TlInCl₂ [P2₁] was studied in hybrid DFT (HSE06), where its calculated band gap equals 2.49 eV. Within HSE06+D3, AgInGeSe4 [I-4] is found to have a calculated band gap of 1.93 eV. Experimentally, AgInGeSe4 (tetragonal) has a band gap of 1.58 eV. RbNaBe2F6 [P21] was studied in PBEsol, quasi-harmonic to first order, where its orientationally averaged linear TEC α at room temperature (GGA-PBEsol) equals 27.3 10⁻⁶/K and its GGA-PBEsol mean Grüneisen coefficient at room temperature equals 0.94. GdPtHg [P-62m] was studied in DFT (r2SCAN), where its G-modulus equals 30 GPa and its Young's modulus equals 82 GPa. Cs₂KFeF₆ double perovskite (element: K) was studied in harmonic phonons (r2SCAN+U, with PBE+U's Born charges), where its lowest q = 0 optical phonon wavenumber at the r2SCAN+U level (negative for an unstable mode) equals 65 cm-1, its highest Γ-point phonon frequency without LO-TO splitting (r2SCAN+U) equals 514 cm-1, its lowest phonon frequency at cell-doubling wave vectors (r2SCAN+U, negative if imaginary) equals 52 cm-1, its largest imaginary phonon frequency (r2SCAN+U, reported as negative, 0 if none) equals 0 cm-1, its phonon ω_max (r2SCAN+U) equals 514 cm-1 and its ⟨ωph⟩ (r2SCAN+U) equals 201 cm-1. Within DFT (r2SCAN), KNi₂VSe₄ [Pma2] is found to have a volume of 25.9 Å³/atom. Within DFT (r2SCAN), RbMn₂P₂H [C2/m] is found to have a calculated direct gap Eg^dir of 0.60 eV. Within DFT (r2SCAN), Li5GaO4 [Pmmn] is found to have a mass density of 2.94 g/cm³ and a cohesive energy of the solid of 4.30 eV per atom. Within PBEsol+DMFT at 600 K, AcTiO₃ [R-3c] (double counting: following, kelvin: 600) is found to have a magnetic-ion character at the poorer band edge in DMFT, set to 0 if gapless or if a wide band determines the gap of 0.0 %. Within DFT (r2SCAN), Ca₃Fe₈Ge₂As₆ [Amm2] is found to have a maximum local magnetic moment of 2.79 μB, a saturation magnetization of 0.00 T, an abs(P(EF)) of 0.0 % and an energy of the lowest non-ferromagnetic order relative to the ferromagnetic state of -51 meV per magnetic atom. Within hybrid DFT (HSE06), Rb₂Te [P-1] is found to have a calculated band gap of 1.82 eV. In experiments on Rb2Te (phase not stated), the band gap is 3.3 eV. Within r2SCAN+rVV10, K₄MnTe₂Cl₂ [P4₂/mmc] is found to have a magnetic moment of 0.00 Bohr magnetons per atom. Li2Hf3O7 [P21] was studied in hybrid DFT (HSE06), where its magnetic moment equals 0.00 Bohr magnetons per atom. Within DFT (PBEsol), cubic perovskite SrCrO3 [Pm-3m] is found to have a volume of 10.8 Å³/atom. Within DFT (r2SCAN), Cs3BiF6 [Pm-3n] is found to have a calculated band gap of 4.59 eV. Within DFT (r2SCAN), CuFeSe₂ [P-42m] is found to have a volume of 20.8 Å³/atom. In the lab, CuFeSe2 (P-42c) shows a volume of 21.12 Å³/atom (diffraction). MgPd₂Ga [Fm-3m] was studied in DFT (r2SCAN), where its ΔHf equals -0.71 eV per atom. Within r2SCAN+rVV10, RbCa(OH)₃ [R3c] is found to have a volume of 12.5 Å³/atom. CsAlS₂ [I-42d] was studied in DFT (PBE), where its magnetic moment equals 0.00 Bohr magnetons per atom. Within DFT (r2SCAN), ordered In₀.₇₅Al₀.₂₅Sb [I-42m] is found to have a magnetic moment of 0.00 Bohr magnetons per atom. Ho₂ReOsB₄ [Pmn2₁] was studied in DFT (PBE), where its volume equals 12.5 Å³/atom. Within DFT (r2SCAN), EuNiP [P6₃/mmc] is found to have a ΔHf of -1.09 eV per atom. Within DFT (r2SCAN), BiCuF₆ [P-1] is found to have a magnetic moment of 0.00 Bohr magnetons per atom. LiNdSe₂ [I4₁/amd] was studied in hybrid DFT (HSE06) (remark: 4f levels left out), where its calculated band gap equals 2.22 eV.